Q: What does DFT-LDA give for B2 W<sub>0.5</sub>Mo<sub>0.5</sub> (#221)?
A: The density of states N(E) averaged over approximately E<sub>F</sub> ± 0.2 eV is 0.533 states/eV per atom and the ΔE (vs. Cmm2 phase) is -6.4 meV atom⁻¹.

Q: What does revPBE give for ordered In<sub>0.5</sub>Ga<sub>0.5</sub>N (#156)?
A: The calculated lowest direct bandgap is 0.189 eV.
Experiment gives In0.5Ga0.5N (alloy, wurtzite, P63mc) a band gap of 1.75 eV (film, 295 K, optical absorption).

Task: estimate the PET-OMAD-S (machine-learned potential) result for cubic Laves phase CaAl<sub>2</sub> ((001) plane strained biaxially by +2%).
Answer: volume per atom 21.5 Å³ per atom
In experiments on unstrained CaAl2 (Fd-3m), the volume is 21.49 Å³/atom (diffraction).

Task: estimate the PW91 result for AuCu3Sn4 (C2/m) (+1.5% shear strain between [010] and [100]).
Answer: density of states N(E) averaged over approximately E<sub>F</sub> ± 0.2 eV 0.335 states/eV per atom, strain-induced change in total energy 0.558 meV atom⁻¹ and shearing stress 0.616 GPa

Q: What does WC give for Au<sub>3</sub>Cu<sub>5</sub>Sn<sub>8</sub> (#6) (+3% axial strain along [001] at fixed cross-section)?
A: The density of states N(E) averaged over approximately E<sub>F</sub> ± 0.4 eV is 0.334 states/eV per atom.

Q: What does GLLB-SC give for BaHgF<sub>4</sub> (#166)?
A: The calculated VBM–CBM gap is 5.01 eV.

Task: estimate the r2SCAN meta-GGA result for NbWAl<sub>10</sub> (#149) ((0001) plane strained biaxially by +2%).
Answer: unit-cell parameter a 5.004 Å, unit-cell edge length c 8.834 Å, density ρ 4.737 g/cm^3, average nearest-neighbor distance 2.752 Å, shortest W–X distance (X in the first shell) 2.737 Å and longest W bond length in the first coordination shell 2.889 Å

Task: estimate the GGA-PBEsol result for ScGaAl<sub>2</sub>O<sub>6</sub> (#146).
Answer: calculated lowest direct bandgap 4.633 eV